alpha-GeSe (space group Pnma), sheet, 2 layers
functional: rev-vdW-DF2
calculated Eg: 1.0 eV
lab value: GeSe (Pnma): band gap = 1.26 eV (nanostructure, 4 layers, diffuse reflectance)

CoAl6 (space group Immm), (010) surface, 3.8 Å film
functional: r²SCAN
calculated Eg: 0.0 eV

GeSi5 (space group Imm2), (100) surface, 5.8 Å film, hydrogen-capped
functional: HSE06@PBE
calculated Eg: 2.2 eV

InScO3 (space group P3m1)
functional: HSE
calculated Eg: 3.6 eV

monoclinic GeSi2N4 (space group P2_1/m), (010)-oriented surface, 7.5 Å thin film
functional: DFT-LDA
calculated Eg: 0.8 eV

rhombohedral Be3ZnSTe3 (space group R3m)
functional: HSE03
calculated Eg: 2.4 eV

Ga2ScInN4 (space group Pmmm)
functional: SCAN
calculated Eg: 0.0 eV

ZnHgS2 (space group Cm)
functional: GLLB-SC
calculated Eg: 1.5 eV

orthorhombic CoAuGeSi (space group Pmn2_1), (100)-oriented surface, 5.4 Å thin film
functional: GGA-PBE
calculated Eg: 0.0 eV

rhombohedral ScInAl2O6 (space group R3)
functional: HSEsol
calculated Eg: 5.0 eV

rhombohedral BiSbSe3 (space group R3m), two-dimensional (2D) nanosheet, 2-layer stack
functional: HSE
calculated Eg: 0.7 eV

ordered InP0.5As0.5, slab cut parallel to the (11-20) plane, around 10 Å thick, {110} surface in the parent cubic setting, substitutional Sb on the outermost In sites
functional: RPBE
calculated Eg: 0.0 eV

chalcopyrite ZnGeP2 (space group I-42d), (110) surface, 7.8 Å film
functional: HSE06@PBE
calculated Eg: 1.4 eV
lab value: bulk ZnGeP2 (chalcopyrite, I-42d): band gap = 2.2 eV (0 K, direct)

orthorhombic Hf2SnGeO8 (space group Immm)
functional: HSE06@PBE
calculated Eg: 3.6 eV

rhombohedral Li3Ga2 (space group R-3m), (0001)-oriented surface, 9.2 Å thin film
functional: r2SCAN+D3(BJ)
calculated Eg: 0.0 eV

monoclinic ordered SnS1.5Se0.5 (space group Cm), two-dimensional (2D) nanosheet, 3-layer stack
functional: r2SCAN+rVV10
calculated Eg: 1.2 eV

stishovite (silica) (space group P4_2/mnm), (001)-oriented surface, 8.1 Å thin film
functional: HSE06@PBE
calculated Eg: 4.4 eV
lab value: bulk SiO2 (P42/mnm): optical gap = 8.75 eV (single crystal, 290 K, optical absorption threshold)

monoclinic GaAlAsSb (space group Cm)
functional: HSE06@PBE
calculated Eg: 1.0 eV

trigonal CoAgCu2Al6 (space group P3m1), (11-20)-oriented surface, 6.2 Å thin film
functional: GGA-PBEsol
calculated Eg: 0.0 eV

monoclinic silver carbonate, (001)-oriented surface, 9.8 Å thin film
functional: GGA-PBEsol
calculated Eg: 1.2 eV
lab value: bulk Ag2CO3 (monoclinic, P21/m): band gap = 2.36 eV (powder, UV-vis diffuse reflectance)

rhombohedral iron platinum (FePt) (space group R-3m), (11-20)-oriented surface, 5.4 Å thin film
functional: GGA-PBE
calculated Eg: 0.0 eV
lab value: bulk FePt (P4/mmm): band gap = 0 eV (metallic, no gap)

monoclinic CdHgZn2S4 (space group Cm), (010)-oriented surface, 7.9 Å thin film
functional: HSE06@PBE
calculated Eg: 2.8 eV

trigonal selenium (Se) (space group P3_121)
functional: HSE
calculated Eg: 1.1 eV
lab value: band gap = 1.8 eV (hexagonal selenium, quoted experimental value)

alpha-gallium oxide (space group R-3c), (0001)-oriented surface, 6.8 Å thin film
functional: PBE+D3(BJ)
calculated Eg: 2.9 eV
lab value: bulk Ga2O3 (α, corundum, R-3c): band gap = 5.1 eV